Computed values

Compound & Space group & System & Theory & Result & experiment \\
\hline
A15 V$_{3}$Pt & - & uniaxial strain ε = +3% along [001] & DFT (PBE) & average volume per atom 14.1 Å³ per atom & unstrained V3Pt (Pm-3n): volume = 13.89 Å³/atom (diffraction) \\
InGa$_{2}$AlO$_{6}$ & R3 & - & r2SCAN meta-GGA & electron band mass 0.28 m0 & - \\
CdHgSeTe & P3m1 & -2% biaxial strain parallel to (0001) & r2SCAN meta-GGA & ε$_{zz}$ (z normal to the (0001) plane) 1.647 % & - \\
cubic perovskite CsPbBr$_{3}$ & - & uniaxial strain ε = -3% along [110] & PET-MAD-S 1.6 (machine-learned potential) & strain-induced change in total energy 1.904 meV/atom; uniaxial stress σ (positive in tension) -0.486 GPa & - \\